Compound  Space group  Case  Functional  Remark  Result  experiment
WVF6Cl2  Fm-3m  -  DFT (LDA)  -  magnetic moment per atom 0.3 μB/atom  -
triclinic Li3Te4TaO12  P1, #1  -  DFT-PBE  -  formation energy -1.6 eV per atom  -
monoclinic BiSbSeTe2  P2_1/m, #11  uniaxial [100] strain of -1.2%  PBE+D3(BJ)  -  strain energy E_s 0.771 meV per atom; uniaxial stress (tension positive) -0.651 GPa  -
fluorite-type LaH2  Fm-3m, #225  -  DFT-PBEsol  -  a-axis length 5.592 Å; density ρ 5.354 g cm⁻³; average distance from each atom to its closest neighbor 2.421 Å  a = 5.663 Å (cubic, 0 K), density 5.14 g/cm³ (fcc)
hexagonal Na2MgSn  P6_3/mmc, #194  -3% (0001) biaxial strain  PET-OMat-S (machine-learned potential)  -  strain energy E_s 13.19 meV per atom; mean in-plane stress σ_∥ (positive = tensile) -2.704 GPa  -
rhombohedral PbLa2SnO6  R3, #146  -  SevenNet-l3i5 (machine-learned potential)  -  atomic volume 17 Å^3/atom  -
PdAuPb8  C222  on the lattice of PdAuSn8  DFT-PBE  -  calculated electronic band gap 0.0 eV  -
hexagonal CsKCrF6  P6_3mc, #186  -  PBE+U  -  formation energy -3.0 eV per atom  -
monoclinic ZrPt2NiGe4  Pm, #6  uniaxial [010] strain of -2%  DFT-PBEsol  -  density of states N(E) averaged over approximately E_F ± 0.2 eV 0.501 states/eV per atom; strain energy E_s 1.980 meV per atom; uniaxial stress (tension positive) -1.968 GPa  -
trigonal MgZnSSe  P3m1, #156  -  DFT-PBE  -  electron effective mass 0.20 m_e  -
wurtzite BeO  P6_3mc, #186  [0001], [11-20] shear strain component = +3.38%  DFT-PBEsol  without LO-TO splitting  highest-frequency Γ mode without LO–TO splitting 873 cm-1  unstrained BeO (bromellite, P63mc): highest zone-centre phonon 1097 cm⁻¹ (Raman)
monoclinic HfTi3O8  P2, #3  uniaxial [001] strain of -2%  DFT-PBEsol  -  a-axis length 4.682 Å; lattice constant b 5.571 Å; lattice constant c 4.861 Å; density ρ 5.895 g cm⁻³; average distance from each atom to its closest neighbor 1.885 Å; minimum first-shell distance around O 1.855 Å  -
rhombohedral PbTiO3  R3m, #160  in the BaTiO3 lattice  DFT-PBE  without LO-TO splitting  highest-frequency Γ mode without LO–TO splitting 563 cm-1  unstrained PbTiO3 (tetragonal, P4mm): highest zone-centre phonon 794 cm⁻¹ (single crystal, A1(LO3) mode, Raman)
monoclinic PdTeSe  P2_1/c, #14  uniaxial [001] strain of +0.8%  DFT (LDA)  -  density of states N(E) averaged over approximately E_F ± 0.4 eV 0.572 states/eV per atom  -
KLaZr2O6  Amm2  -  SevenNet-0 (machine-learned potential)  -  wavenumber of the lowest-lying optical phonon at the Brillouin zone centre (negative if imaginary) -28.32 cm-1  -
HfVN2  P4/mmm  -  DFT (LDA)  doubtful  density of states N(E) averaged over approximately E_F ± 0.2 eV 0.796 states/eV per atom; avg. Fermi velocity v_F 4.205 10⁵ m/s  -
hexagonal WSi2  P6222  -  DFT-r2SCAN  -  incompressibility 238 GPa  WSi2 (I4/mmm): bulk modulus 222 GPa
YSc4InN6  Cm  -4.5% uniaxial strain along [010]  DFT (LDA)  -  electron effective mass 0.28 m_e  -
hexagonal LaAgZn  P-6m2, #187  +2% uniaxial deformation along [11-20], cell otherwise fixed  revPBE+D3(BJ)  -  density of states N(E) averaged over approximately E_F ± 0.2 eV 0.599 states/eV per atom; strain energy E_s 3.541 meV per atom; uniaxial stress (tension positive) 2.398 GPa  -
Ta2Nb3CN4  Amm2  -  DFT-PBE  -  density of states N(E) averaged over approximately E_F ± 0.2 eV 0.324 states/eV per atom  -
InGaSSe  -  isolated sheet  DFT (LDA)  doubtful  E_vac − E_VBM 6.3 eV  -
4H-Si  P63/mmc  -  GFN1-xTB (tight binding)  -  atomic volume 22 Å^3/atom  Si (Fd-3m): volume 20.02 Å³/atom (298 K, diffraction)
trigonal PtRhNiAl3  P3m1, #156  -  WC  -  density of states N(E) averaged over approximately E_F ± 0.2 eV 0.511 states/eV per atom  -
rhombohedral GdFe12B6  R-3m, #166  -  PBE+U  -  atomic volume 10 Å^3/atom  -